Simulation summary

| Crystal | Symmetry | Case | Method | Result | measured |
|---|---|---|---|---|---|
| BeCdZnTe2Se | C2 | - | PET-OMat-S+D3(BJ) (machine-learned potential) | atomic volume 25.9 A^3/atom | - |
| MgCu2SiS4 | Pmn21 | +1.5% biaxial strain in the (001) plane | PET-MAD-S 1.6 (machine-learned potential) | atomic volume 19.0 A^3/atom | unstrained MgCu2SiS4 (Pmn21): volume = 18.83 Å³/atom (293 K, diffraction) |
| Ni3SnN | Pm-3m | -1.5% biaxial strain in the (111) plane | HSE | lowest q = 0 optical phonon frequency ν_opt (minus sign if imaginary) 66.36 1/cm | - |
| Nb2Ni4Al3Ge3 | I4/mmm | at 20 GPa | GGA-PBEsol | electronic DOS in a window of about ±0.4 eV centered on the Fermi energy 0.333 states/eV per atom | - |